formula & symmetry & experimental value & theory & remark & atomic volume [Å³/atom] \\
\hline
Ta2O5 (tantalum pentoxide) & Cmmm & Ta2O5 (Pmmm): volume 12.73 Å³/atom (diffraction) & DFT (PBEsol) & - & 14 \\
MoSi2-type Au2Al & - & - & DFT (PBEsol) & - & 16 \\
MgSc3In3HfO12 & C2 & - & DFT (PBE) & - & 15 \\
Al5BN6 & P-62m & - & rVV10 & - & 13 \\
TiMo3N4 & P63/mmc & - & DFT (PBEsol) & - & 10 \\
NbWAl6 & P4/mmm & - & PET-OMat-S (machine-learned potential) & - & 16 \\
ScVSi2S2 & P4mm & - & SevenNet-0 (machine-learned potential) & doubtful: it relaxed to a cell whose proportions differ from the given one's by over 8% & 16 \\
RbAuI3 & C2/m & volume 40.85 Å³/atom (295 K, diffraction) & optB88-vdW & - & 41 \\